Calculations on rhombohedral bismuth with PET-MAD-S 1.6 (machine-learned potential) yield an atomic volume of 37 Å³/atom. In the lab, Bi (R-3m) shows a volume of 35.07 Å³/atom (78 K, diffraction).

With PET-OMat-S (machine-learned potential), we obtain for rhombohedral CoNiO2 (R-3m) an atomic volume of 10 Å³/atom.

Calculations on monoclinic ZnAg2SiO4 (Pc) with PBEsol yield an atomic volume of 13 Å³/atom. Experiment gives it a volume of 12.98 Å³/atom (diffraction).

With PBEsol, we obtain for TaNbW2S8 (Cmm2) an atomic volume of 19 Å³/atom.